DFT results

LDA predicts that Mg2CdO3 in C2/m (+0.75% biaxial strain in the (100) plane) has a mean atomic volume of 10.5 Å3/atom.
PET-MAD-S 1.6 (machine-learned potential) predicts that AuCuGe2 in P-3m1, No. 164 (+2% biaxial strain parallel to (10-10)) has a strain energy per atom of 5.586 meV atom⁻¹ and a mean biaxial stress (tension positive) of 2.425 GPa.
GGA-PBEsol predicts that AlCu in Pmmn, No. 59 (+3.6% (010) biaxial strain, out-of-plane dimension fixed) has a DOS within ~0.2 eV of E_F of 0.295 states/eV per atom and an average v_F of 8.258 10⁵ m/s.
PW91 predicts that ω-Zr in P6/mmm, No. 191 has an elastic constant C13 of 49.94 GPa, an elastic constant C33 of 202.6 GPa, an elastic constant C44 of 33.99 GPa, a Poisson's ratio ν_H in the Hill approximation of 0.302, a longitudinal wave speed c_L in a polycrystal of 4.922 km s⁻¹ and a polycrystalline transverse sound velocity of 2.620 km s⁻¹. When it is measured, the Poisson's ratio is 0.311 (ultrasonic velocities), the longitudinal speed of sound is 4.996 km/s (polycrystal, ultrasonic interferometry at about 7-11 GPa) and the transverse speed of sound is 2.616 km/s (polycrystal, ultrasonic interferometry at about 7-11 GPa).
r²SCAN predicts that cubic PbTiO3 in Pm-3m, No. 221 (relaxed from Pmmm) (remark: doubtful) has a ρ of 8.230 g/cc. In the lab, PbTiO3 (macedonite, tetragonal, P4mm) shows a density of 7.82 g/cm³ (natural mineral).
PBE+D3(BJ) predicts that ReMoS4 in P-6m2, No. 187 has a ρ of 6.681 g/cc, an average nearest-neighbor distance ⟨d_NN⟩ of 2.398 angstrom, an a-axis length of 3.139 angstrom, a c of 11.96 angstrom and an average distance from the Re site to its 6 nearest neighbors of 2.397 angstrom.
GGA-PBEsol predicts that Hg2SeTe in R-3m, No. 166 has a DOS within ~0.2 eV of E_F of 0.538 states/eV per atom and an average v_F of 6.814 10⁵ m/s.
optB88-vdW predicts that Ge2Si in I4/mmm, No. 139 has a mean atomic volume of 20.4 Å3/atom.
r²SCAN gives ZrHfPb2 in Pmma, No. 51 a DOS within ~0.4 eV of E_F of 0.406 states/eV per atom.
GGA-PBE gives LaPdFeGe2 in F222, No. 22 (-1.6% biaxial strain parallel to (001)) a net spin moment of 0.00 μB/atom.
PET-OMat-S+D3(BJ) (machine-learned potential) predicts that InGaSe2 in R3m, No. 160 (remark: without LO-TO splitting) has a top zone-centre optical mode of 261 cm^-1.
GGA-PBE predicts that Ba2BiSbS6 in C2/m, No. 12 (+3% [100] uniaxial strain) has a strain energy per atom of 3.268 meV atom⁻¹ and a uniaxial stress (+ tensile, − compressive) of 1.240 GPa.
LDA gives β-Cr2N in P-31m, No. 162 (+0.75% biaxial strain parallel to (0001)) a DOS within ~0.2 eV of E_F of 1.003 states/eV per atom.
r²SCAN+rVV10 gives Ag3VO4 in C2/c (-2.25% biaxial strain in the (001) plane) a conduction-band effective mass of 1.37 m₀.
GGA-PBEsol gives Be3MgO4 in Pm, No. 6 a bulk modulus K of 182 GPa.
GGA-PBE gives Pt2Au2CdGe in P-6m2 (at 3 GPa) a relative volume change of -2.031 %.